Simulation summary

1. body-centered cubic Mo, (001) facet, 11.0 Å slab: GGA-PBEsol electron work function 4.02 eV [experiment: work function 4.5 eV (single crystal, (001) face, thermionic emission)]
2. TaMoSe4 in P-6m2, S substituting for Se (next to 3 Mo), 1 in 16: PBE+D3(BJ) lattice constant a 3.343 Å, c lattice constant 12.62 Å, ⟨d⟩ from the doped site to its 3 NNs 2.419 Å, lattice volume change on a per-atom basis -0.724 %
3. Ti2CN in P-3m1: GGA-PBE density of states within about 0.2 eV of the Fermi energy 0.427 states/eV per atom, average Fermi velocity 3.711 10⁵ m/s
4. CuAl2-type Ta2Ni: r2SCAN meta-GGA calculated bandgap energy 0.00 eV [experiment: band gap 0 eV (C16, a metal, no gap)]
5. HfSnS4 in Pc, No. 7, (010) facet, 12.6 Å slab: GGA-PBEsol average nearest-neighbour interatomic distance 2.491 Å, film thickness (nucleus to nucleus) 11.91 Å, shortest nearest-neighbor distance 2.432 Å
6. anti-K2NiF4-type Ca4P2O, (100) facet, 11.3 Å slab: GGA-PBE calculated bandgap energy 0.23 eV
7. B3 CaS, selenium replacing sulfur, 1/16 substitution: HSE06@PBE calculated largest eigenvalue gap in the neighborhood of the Fermi level 4.281 eV, calculated electronic gap between occupied and empty levels 4.281 eV [experiment: undoped CaS (Fm-3m): band gap 4.4 eV]
8. Ni2CuAu5 in P2/m, No. 10: DFT-LDA (remark: doubtful: the average over energy may be far from the value at the Fermi level itself, and can even change the other way) density of states within about 0.4 eV of the Fermi energy 0.667 states/eV per atom
9. CdZnO2 in P3m1, No. 156, (11-20) facet, 6.7 Å slab: r2SCAN meta-GGA ionization potential 5.86 eV
10. SnGe5N8 in Pm, No. 6: r2SCAN meta-GGA atomic volume 13.0 Å3/atom
11. SnGeSe2 in Pmc21, No. 26, 2D sheet, 2 ML: HSE06@PBE calculated bandgap energy 1.25 eV
12. Ba2MoWO8 in I-4, No. 82: SCAN ΔHf -2.85 eV/atom
13. TiWGe2Si2 in F222, No. 22, (110) facet, 8.2 Å slab: DFT-LDA density of states within about 0.2 eV of the Fermi energy 0.584 states/eV per atom
14. TaNb4N5 in P-6m2, No. 187, tungsten replacing tantalum, 1/4 substitution: GGA-PBEsol density of states within about 0.4 eV of the Fermi energy 0.096 states/eV per atom
15. SnSi4C5 in Cm, No. 8, neutral vacant silicon site (site 3 of 4), 30 atoms/cell: r2SCAN meta-GGA (remark: doubtful) net magnetic moment of the simulation cell (spin only) 2 Bohr magnetons
16. Ga2BAl3N6 in P31m, No. 157: GGA-PBEsol calculated bandgap energy 3.35 eV
17. InAlO3 in R32, No. 155: r2SCAN+rVV10 calculated largest eigenvalue gap in the neighborhood of the Fermi level 2.927 eV, calculated electronic gap between occupied and empty levels 2.927 eV
18. BaPtSb in P-6m2, No. 187, neutral vacant antimony site, supercell size: 24 atoms, reference: pure elements: GGA-PBEsol E_f 2.96 eV
19. Ru2NiSi6 in Immm, No. 71, (100) facet, 5.8 Å slab: GGA-PBE electron work function 4.77 eV
20. CoNi2Si6 in I4/mmm, No. 139, (100) facet, 3.8 Å slab: GGA-PBE specific surface energy 1.41 J/m2
21. MoSSe in P-6m2, No. 187: PBE0 calculated largest eigenvalue gap in the neighborhood of the Fermi level 1.796 eV, calculated electronic gap between occupied and empty levels 1.796 eV [experiment: MoSSe (Janus 1H monolayer, P3m1): optical gap 1.75 eV (monolayer, 77 K, photoluminescence)]
22. InGa2P3 in Cm, Sn substituting for P (next to 3 Ga and 1 In), under -3.6% of biaxial strain in the (11-20) plane ({110} on the underlying cubic axes), 1 in 12: GGA-PBE calculated electronic gap between occupied and empty levels 0.000 eV
23. GeSi3 in R3m, No. 160, (11-20) facet, 9.7 Å thick hydrogen-passivated film: r2SCAN meta-GGA electron affinity 3.48 eV
24. ZrPtSe4, sheet: DFT-LDA electron work function 5.09 eV
25. MgCd2ZnSe4 in I-4: GGA-PBEsol harmonic average of the effective mass of holes over crystal directions 0.256 m₀, GH 17.74 GPa, E_Hill 47.92 GPa, c11 67.39 GPa, c12 46.65 GPa, c13 46.50 GPa
26. Ga6AsP3N2 in P1: r2SCAN+rVV10 (remark: doubtful: it includes the strain energy of another functional's geometry) ΔHf -0.46 eV/atom
27. NbWCSi in Pmm2, N substituting for C, 25% N: r2SCAN+rVV10 density of states within about 0.4 eV of the Fermi energy 0.385 states/eV per atom
28. W3Al5 in Pmmm, No. 47: vdW-DF-cx density of states within about 0.4 eV of the Fermi energy 0.535 states/eV per atom
29. HfTa2Mo2C5 in C2/m, (110) surface, 11.9 Å film: r2SCAN+D3(BJ) (remark: doubtful: it includes the strain energy of another functional's geometry) specific surface energy 3.44 J/m2
30. Mg2SnZnO4 in I4mm, (110) surface, 10.9 Å film: GGA-PBE ionization potential 4.33 eV
31. Sc4InN5 in Immm, No. 71, (010) facet, 4.5 Å slab: GGA-PBEsol specific surface energy 1.18 J/m2
32. Sn2S3Se in Pm, No. 6: PBE+D3(BJ) calculated bandgap energy 0.71 eV